Computed values

[PBEsol] BaSrTe2 (P4/mmm, No. 123): mean high-frequency relative permittivity = 6.252, directionally averaged long-wavelength refractive index = 2.501, extraordinary minus ordinary refractive index = -0.002
[PBEsol] Rb2ZrF4Cl2 (C2/m, No. 12), at the lattice parameters of Rb2TiF4Cl2: mean high-frequency relative permittivity = 2.540, directionally averaged long-wavelength refractive index = 1.594
[r²SCAN] CsHgBrCl2 (P21/m, No. 11): mean high-frequency relative permittivity = 2.631, directionally averaged long-wavelength refractive index = 1.622
[r²SCAN] Zn4Se2STe (Cm, No. 8): mean high-frequency relative permittivity = 6.489, directionally averaged long-wavelength refractive index = 2.547
[r²SCAN] RbCdSbCl6 (P312, No. 149): mean high-frequency relative permittivity = 2.969, directionally averaged long-wavelength refractive index = 1.723, extraordinary minus ordinary refractive index = -0.165
[AK13] ZnO (P63mc, No. 186): mean high-frequency relative permittivity = 3.821, directionally averaged long-wavelength refractive index = 1.955; vs measured: ZnO (phase not stated): refractive index = 2.01 (single value); ZnO (wurtzite, P63mc): electronic permittivity = 3.75
[r²SCAN] Al3Ga5C2O8 (P1): mean high-frequency relative permittivity = 3.527, directionally averaged long-wavelength refractive index = 1.878
[AM05+U] orthorhombic perovskite BaTiO3, shear strain of +1.12% between the [100] and [001] directions: mean high-frequency relative permittivity = 5.427, directionally averaged long-wavelength refractive index = 2.329; vs measured: unstrained BaTiO3 (orthorhombic, Amm2): refractive index = 2.395 (at 589 nm, least principal value); unstrained BaTiO3 (tetragonal perovskite, P4mm): electronic permittivity = 5.3 (single crystal, ellipsometry)